First-principles data

Q: What does PET-OMat-S (machine-learned potential) give for MnFe3N4 (P-43m)?
A: The B$_0$ is 249 GPa.

Task: estimate the LDA result for NbTa2Fe3 (P4/mmm).
Answer: B$_0$ 252 GPa

Task: estimate the MACE-MPA-0 (machine-learned potential) result for Ti$_2$Co$_3$Al$_3$ (P4mm).
Answer: B$_0$ 139 GPa

In the lab, VSi2 (P6222) shows a bulk modulus of 167.2 GPa (single crystal, Hill average of measured single-crystal elastic constants).
Task: estimate the PET-OMat-S (machine-learned potential) result for vanadium disilicide (VSi$_2$) (I4/mmm).
Answer: B$_0$ 168 GPa

Task: estimate the SevenNet-l3i5 (machine-learned potential) result for FeCo$_4$Ga$_5$ (P4/mmm).
Answer: B$_0$ 171 GPa

Task: estimate the PET-OMat-S (machine-learned potential) result for HfFePd$_6$ (P4/mmm) (remark: not the ground state).
Answer: B$_0$ 167 GPa

Q: What does PBEsol give for TlRbLi$_2$Te$_2$ (P4mm)?
A: The B$_0$ is 15 GPa.

Task: estimate the PET-OMAD-S (machine-learned potential) result for Al3PAs2 (P-3m1).
Answer: B$_0$ 94 GPa

Task: estimate the r2SCAN result for ordered AlP$_{0.4}$As$_{0.4}$Sb$_{0.2}$ (C2) (same cell size and shape as Ga$_5$P$_2$As$_2$Sb).
Answer: B$_0$ 80 GPa

Q: What does PET-OMat-S (machine-learned potential) give for Mg$_4$FeSTe$_4$ (I$\bar{4}$)?
A: The B$_0$ is 38 GPa.

Q: What does r2SCAN give for Mo$_8$Ni (I4/mmm)?
A: The B$_0$ is 260 GPa.

Task: estimate the SevenNet-0 (machine-learned potential) result for Ca$_3$SeTe$_2$ (P$\bar{3}$m1).
Answer: B$_0$ 42 GPa

Q: What does PET-MAD-S 1.6 (machine-learned potential) give for Au$_2$HgSiSSe$_3$ (Cm)?
A: The B$_0$ is 23 GPa.

Task: estimate the SevenNet-0 (machine-learned potential) result for ordered Ga$_{0.2}$In$_{0.6}$Al$_{0.2}$N (R3m) (same cell size and shape as ScIn$_3$AlN$_5$).
Answer: B$_0$ 112 GPa

Q: What does r2SCAN give for AgCu$_2$Sn$_4$ (R$\bar{3}$m)?
A: The B$_0$ is 74 GPa.

Q: What does PET-OMat-S (machine-learned potential) give for Zn$_2$Co (C2/m)?
A: The B$_0$ is 111 GPa.

Q: What does HSE06 give for KHgF$_3$ (Pm$\bar{3}$m)?
A: The B$_0$ is 57 GPa.

Q: What does PET-OMAD-S (machine-learned potential) give for Ga$_2$InAs$_2$Sb (P3m1)?
A: The B$_0$ is 53 GPa.

Task: estimate the r2SCAN result for VCo$_2$Sn (Fm$\bar{3}$m).
Answer: B$_0$ 191 GPa

Task: estimate the GAM result for ordered In$_{0.8}$Al$_{0.2}$P$_{0.8}$Sb$_{0.2}$ (Imm2).
Answer: B$_0$ 55 GPa

Q: What does PBEsol give for Ag$_2$TiN$_2$ (P$\bar{3}$m1)?
A: The B$_0$ is 168 GPa.

Task: estimate the r2SCAN result for IrPt$_2$Cu$_3$ (Pmmm) (same cell size and shape as CoPt$_2$Cu$_3$).
Answer: B$_0$ 279 GPa

Task: estimate the rev-vdW-DF2 result for NTe (Cmcm) (relaxed from P21/c).
Answer: B$_0$ 39 GPa

Q: What does r2SCAN give for CaPbSeS (P4mm)?
A: The B$_0$ is 55 GPa.

Task: estimate the SevenNet-l3i5 (machine-learned potential) result for Mo$_2$CrMn (Fm$\bar{3}$m).
Answer: B$_0$ 201 GPa

Task: estimate the PBEsol result for FeCo$_4$Ni$_8$ (C2/m).
Answer: B$_0$ 232 GPa

Q: What does HSE06+D3(BJ) give for C16H22Br6F2Sb2Sn (P-1)?
A: The B$_0$ is 9 GPa.

Q: What does MACE-MPA-0 (machine-learned potential) give for Nb3CrC3 (R3m)?
A: The B$_0$ is 302 GPa.

Task: estimate the EAM (force field) result for TaW2Mo5 (P42/mmc).
Answer: B$_0$ 279 GPa

Q: What does PET-MAD-S 1.6 (machine-learned potential) give for Pd$_2$Pt$_6$Zr (Imm2)?
A: The B$_0$ is 194 GPa.

Q: What does PBEsol give for WIr$_2$Co (I4/mmm)?
A: The B$_0$ is 335 GPa.

Q: What does PBEsol give for YbPd5Al2 (I4/mmm)?
A: The B$_0$ is 145 GPa.